First-principles data

## 2H-YCuO2 (P63/mmc), -1.5% biaxial strain in the (0001) plane
vdW-DF-cx results
calculated smallest direct gap: 2.760 eV

## monoclinic La2TaNbO8 (P2, No. 3), applied [100]–[010] shear of +1.5%
DFT-PBEsol results
calculated smallest direct gap: 3.695 eV

## hexagonal LiO, -1.5% biaxial strain parallel to (10-10)
GW (G₀W₀@HSE06) results
calculated smallest direct gap: 6.855 eV
experimental value: unstrained LiO (P63/mmc): optical gap = 3.0 eV (powder, 295 K, UV/Vis diffuse reflectance)

## tetragonal SrCdO2 (P4/mmm, No. 123)
DFT-HSE06 results
calculated smallest direct gap: 1.780 eV

## Se2Br (C2/m), on the lattice of Se2Cl
B1WC results
calculated smallest direct gap: 1.633 eV

## monoclinic Au2C2N2SeS (Pm, No. 6)
SCAN0 results
calculated smallest direct gap: 4.305 eV

## rhombohedral AlB6Sb7 (R3, No. 146)
DFT-PBEsol results
calculated smallest direct gap: 1.657 eV

## trigonal Cd2ZnS2Te (P3m1, No. 156), ε = +1.5% along [1-100], all other strain components zero
HSE12s results
calculated smallest direct gap: 0.561 eV

## orthorhombic In3B2As5 (Imm2, No. 44), +1.5% biaxial strain parallel to (100)
DFT-HSE06 results
calculated smallest direct gap: 0.331 eV

## tetragonal Ba2Sc2O5 (P4/mmm, No. 123), P = 3 GPa
revPBE0 results
calculated smallest direct gap: 3.836 eV

## rhombohedral Mg3HgZnSe5 (R3m, No. 160), at the lattice parameters of Mg3HgZnS5
DFT-r2SCAN results
calculated smallest direct gap: 1.484 eV

## monoclinic S (P2_1/c, No. 14), ε = -3.6% along [001], all other strain components zero
r2SCAN+D3(BJ) results
calculated smallest direct gap: 2.449 eV

## orthorhombic C4H12Si (Pnma, No. 62), P = 8 GPa
DD-r2SCANH results
calculated smallest direct gap: 9.600 eV

## WMo2S6, sheet, in-plane strain: +4.5%, biaxial
GW (G₀W₀@r2SCAN) results
calculated smallest direct gap: 1.629 eV

## tetragonal HgAl2Po4 (I-4, No. 82), +2% biaxial strain parallel to (001)
HSE12s results
calculated smallest direct gap: 0.844 eV

## trigonal ordered Cd0.5Zn0.5O (P3m1, No. 156), [1-100] axis strained uniaxially by +1%
DFT-HSE06 results
calculated smallest direct gap: 1.285 eV

## tetragonal Mg2Cd3S4Se (I-4m2, No. 119), at the lattice parameters of Mg2Zn3S4Se
AM05 results
calculated smallest direct gap: 2.244 eV

## orthorhombic BaCaPb (Pnma, No. 62), -1% biaxial strain parallel to (100)
DFT-HSE06 results
calculated smallest direct gap: 0.719 eV

## monoclinic Na3Mn2AsO6 (C2/m, No. 12), at the lattice parameters of Na3Mn2SbO6
DFT-HSE06 results
calculated smallest direct gap: 2.526 eV
highest spin magnetic moment among all atomic sites: 4.563 μ_B

## gamma-Ge3N4 (Fd-3m), -0.8% biaxial strain in the (110) plane
r2SCAN50 results
calculated smallest direct gap: 6.467 eV
optical transition energy (median): 12.68 eV

## β-CuCNS (P6_3mc, No. 186)
TPSSh results
calculated smallest direct gap: 3.390 eV
optical transition energy (median): 6.387 eV
experimental value: CuCNS (rhombohedral beta-CuCNS, R3m): smallest direct gap = 3.84 eV (film, UV-vis absorption)

## ZnTe (R-3m)
rev-vdW-DF2 results
calculated smallest direct gap: 0.749 eV
experimental value: ZnTe (F-43m): band gap = 2.26 eV

## C2H6Hg (P21/c)
HSE06+D3(BJ) results
calculated smallest direct gap: 5.387 eV

## cubic Hg4P6N12O (I-43m, No. 217)
SCAN results
calculated smallest direct gap: 1.290 eV

## W3MoO12 (I4mm), -1% biaxial strain in the (110) plane
mBJ results
remark: doubtful: the run may have ended in a false, metastable or unconverged electronic or spin state
calculated smallest direct gap: 1.312 eV

## monoclinic BaMg2Si2O7 (C2/c, No. 15), [100] axis strained uniaxially by -2%
GW (G₀W₀@r2SCAN) results
calculated smallest direct gap: 7.446 eV

## Hg4ZnS4Se (R3m), on the lattice of Cd4ZnS4Se
DFT-HSE06 results
calculated smallest direct gap: 0.706 eV

## C9H9ClN2O2 (P-1), +2.4% biaxial strain in the (001) plane
r2SCAN+D3(BJ)-ATM results
calculated smallest direct gap: 2.755 eV

## rhombohedral SrAl2ZrO6 (R32, No. 155)
GW (G₀W₀@r2SCAN) results
calculated smallest direct gap: 5.434 eV

## trigonal RbTlHg2Sb2 (P-3m1, No. 164), at the lattice parameters of CsTlHg2Sb2
r2SCANh results
calculated smallest direct gap: 0.215 eV

## KCoO2 (R-3m)
PBE0 results
calculated smallest direct gap: 4.950 eV

## orthorhombic CSe2 (Pnma, No. 62)
evGW0@r2SCAN results
calculated smallest direct gap: 4.326 eV